Calculations on Ni2In-type CaF$_2$ (P6$_3$/mmc) with DFT-r2SCAN yield a theoretical band gap of 6.93 eV. Experiment gives CaF2 (Fm-3m) a band gap of 11.92 eV.
Calculations on SrIn2O4 (Pnma) with r²SCANh yield a theoretical band gap of 3.44 eV. When it is measured, the band gap is 3.6 eV (tunnel structure).
Calculations on Sc$_3$InB$_4$Sb$_2$ (P$\bar{3}$m1) with DFT-r2SCAN yield a theoretical band gap of 0.00 eV.
Calculations on NaTaO$_3$ (R$\bar{3}$) with DFT-HSE06 yield a theoretical band gap of 6.34 eV. Measurements on NaTaO3 (Pnma) find an optical gap of 4.0 eV (at room temperature, from the onset of optical absorption).
With DD-RSH-CAM with spin-orbit coupling, we obtain for triclinic NaMgAl₁₃Te₂₀ (P1, triclinic) a theoretical band gap of 2.51 eV.
With DFT-r2SCAN, we obtain for ZnTiSiO5 (Cc) a theoretical band gap of 3.09 eV.
Calculations on Ca$_6$Ga$_2$As$_2$Se$_5$ (R$\bar{3}$m) (start: r²SCAN) with GW (G0W0@r²SCAN) yield a theoretical band gap of 1.32 eV.
Calculations on RbInTeSe (R3m) with DFT-HSE06 yield a theoretical band gap of 1.22 eV.
With DFT-HSE06, we obtain for RbHTe2O6F2 (P1) a theoretical band gap of 4.40 eV.
With DFT-r2SCAN, we obtain for Ti$_4$Au$_2$SiC$_2$ (P6$_3$/mmc) a theoretical band gap of 0.00 eV.
With r²SCANh, we obtain for RePTe (Pmn2$_1$) a theoretical band gap of 0.41 eV.
With r²SCAN+rVV10, we obtain for BP (P4$_2$/mnm) a theoretical band gap of 0.50 eV. As measured, BP (F-43m) has a band gap of 2.0 eV (300 K).
Calculations on MnGa$_3$Nb$_{11}$WO$_{36}$ (P1) with DFT-HSE06 yield a theoretical band gap of 2.99 eV.
With r²SCAN+U+rVV10, we obtain for MnCrTiO$_7$ (P$\bar{3}$) a theoretical band gap of 2.14 eV.
With DFT-HSE06, we obtain for ZnNiB$_2$O$_5$ (P$\bar{1}$) a theoretical band gap of 5.50 eV.
Calculations on scheelite-type YVO$_4$ with DFT-HSE06 yield a theoretical band gap of 4.53 eV. Experimentally, YVO4 (I41/amd) has a band gap of 3.8 eV.
With DFT-HSE06, we obtain for Na$_2$Mo$_3$Te$_4$ (P$\bar{1}$) a theoretical band gap of 1.28 eV.
With DFT-HSE06, we obtain for BiV$_4$O$_8$(AsO$_4$)$_3$ (P$\bar{4}$) a theoretical band gap of 2.62 eV.
Calculations on Ti16Ge8O47Se (P1) (no spin) with DFT-HSE06 yield a theoretical band gap of 3.84 eV.
Calculations on Ga$_2$Ge$_2$O$_7$ (P2$_1$/c) with DD-r²SCANH with spin-orbit coupling yield a theoretical band gap of 6.19 eV.
Calculations on Mg$_6$MoTe$_{35}$O$_{78}$ (P1) with DFT-r2SCAN yield a theoretical band gap of 1.13 eV.
With PBE0, we obtain for ZrO2 (P42/nmc) a theoretical band gap of 6.50 eV. In the lab, ZrO2 (P42/nmc) shows a band gap of 5.8 eV (tetragonal).
With DFT-HSE06, we obtain for NaCaHO (Cm) a theoretical band gap of 5.03 eV.
Calculations on CaCdW$_2$O$_8$ (I$\bar{4}$) with DFT-HSE06 yield a theoretical band gap of 4.69 eV.
With DFT-r2SCAN, we obtain for LaWN$_3$ (P$\bar{1}$) (no spin) a theoretical band gap of 2.16 eV. Experimentally, LaWN3 (R3c) has a band gap of 1.2 eV (powder).
Calculations on LiBeP (P4/nmm) with DFT-HSE06 yield a theoretical band gap of 1.77 eV.
Calculations on Y3GeSi4 (Amm2) with DFT-HSE06 yield a theoretical band gap of 0.00 eV.
With DFT-HSE06, we obtain for Li$_{11}$Ti$_5$O$_{16}$ (P$\bar{1}$) a theoretical band gap of 2.06 eV.
Calculations on NaCdBr$_3$ (R$\bar{3}$) with DFT-HSE06 yield a theoretical band gap of 4.09 eV.
Calculations on Ag$_2$CdSnSe$_4$ (Pc) with DFT-HSE06 yield a theoretical band gap of 1.00 eV.
Calculations on Cd$_8$Zn$_{23}$InNTe$_{31}$ (P1) with HSEsol yield a theoretical band gap of 1.63 eV.
With DFT-r2SCAN, we obtain for LiRu$_3$ (P$\bar{3}$m1) a theoretical band gap of 0.00 eV.